First-principles data

compound  space group  theory  calculated E$_g$ (G0W0) [eV]  lab value
tetragonal GaLiO$_4$Zn$_2$  I$\bar{4}$  G₀W₀@r2SCAN  4.24  -
monoclinic F$_5$SrTl  C2/c  G₀W₀@r2SCAN  6.17  -
trigonal BiO$_7$PbRe  P$\bar{3}$  G₀W₀@r2SCAN  3.59  -
monoclinic AsF$_9$Pb  C2/c  G₀W₀@r2SCAN  4.68  -
monoclinic BiO$_2$  C2/c  G₀W₀@r2SCAN  2.51  optical gap = 2.0 eV (at an unstated temperature)
trigonal BiO$_7$PbTc  P$\bar{3}$  G₀W₀@r2SCAN  3.56  -
rhombohedral FOY  R$\bar{3}$m  G₀W₀@r2SCAN  7.64  band gap = 7.2 eV (powder)
defect chalcopyrite Ga$_2$Se$_4$Zn  -  G₀W₀@r2SCAN  2.93  band gap = 2.2 eV (defect chalcopyrite, 298 K, approximate)
tetragonal Ga$_4$S$_{12}$Tl$_2$Zn$_3$  I$\bar{4}$  G₀W₀@r2SCAN  2.60  -
HgI2-type Cl$_2$Zn  -  G₀W₀@r2SCAN  6.64  -
tetragonal AgGaS$_4$Sn  I$\bar{4}$  G₀W₀@r2SCAN  2.75  -
tetragonal MgSe$_4$SnZn  I$\bar{4}$  G₀W₀@r2SCAN  2.35  -